Computed values

## GaAl₄PSb₄ [R3m]
GGA-PBE results
remark: doubtful: it includes the strain energy of another functional's geometry
formation enthalpy: -0.2 eV atom⁻¹

## In₃P₂As [C222]
GGA-PBE results
computed gap between the highest occupied and lowest unoccupied levels: 0.086 eV
computed largest energy gap near the Fermi level: 0.204 eV

## PtSeTe [Cm], Bi_{Te} (site 1 of 3), 1 out of 9
DFT-LDA results
remark: doubtful: it includes the strain energy of another functional's geometry
energy of substitution: 0.2 eV

## SnGeSb4Te8, sheet
GGA-PBE results
conduction band minimum below the vacuum level: 4.1 eV

## L12 AuCu3 [Pm-3m], (111) surface, 8.6 Å film
GGA-PBE results
remark: doubtful: it includes the strain energy of another functional's geometry
E_surf: 1.1 J/m^2

## TaWC₂ [C2/m], (010) surface plane, 6.2 Å thick film
PET-MAD-S 1.6 (machine-learned potential) results
E_surf: 2.8 J/m^2

## GeSn₃Si₂N₈ [Pm]
PET-OMat-S (machine-learned potential) results
bulk elastic modulus: 146 GPa

## HgMg₃S₂Te₂ [P3m1], (112̄0) surface plane, 6.5 Å thick film
WC results
remark: doubtful: it includes the strain energy of another functional's geometry
E_surf: 0.4 J/m^2

## SrHf5 [P2/m], (110) surface, 8.3 Å film
GGA-PBEsol results
vacuum work function: 3.1 eV

## MgO [Fm3̄m], Va_{O}⁰, supercell size: 54 atoms, chemical potential limit: Mg-rich
GGA-PBEsol results
energy of formation: 1.2 eV

## BaMg₄Si₃ [P4/mmm], Va_{Ba}⁰, 32 atoms/cell
GGA-PBEsol results
mean density of states in a window of roughly ±0.4 eV centred on EF: 0.232 states/eV per atom

## Ni2GeSi [Pmn21]
PET-OMat-S (machine-learned potential) results
remark: without LO-TO splitting
ω_max(Γ): 384 cm^-1

## YSc₃AlN₅ [R3m], O_{N} (site 1 of 5), 1 out of 15
GGA-PBEsol results
remark: doubtful: it includes the strain energy of another functional's geometry
energy of substitution: -3.1 eV

## Cd₂ZnS₃ [I4̄m2], (100) surface plane, 8.1 Å thick film
PBE+D3(BJ) results
ionisation energy: 6.0 eV

## InGaAlP₃ [Cm]
GGA-PBEsol results
formation enthalpy: -0.4 eV atom⁻¹

## Na₂O [Fm3̄m]
DFT-LDA results
volume: 13 Å³/atom
measured: volume 14.25 Å³/atom (diffraction)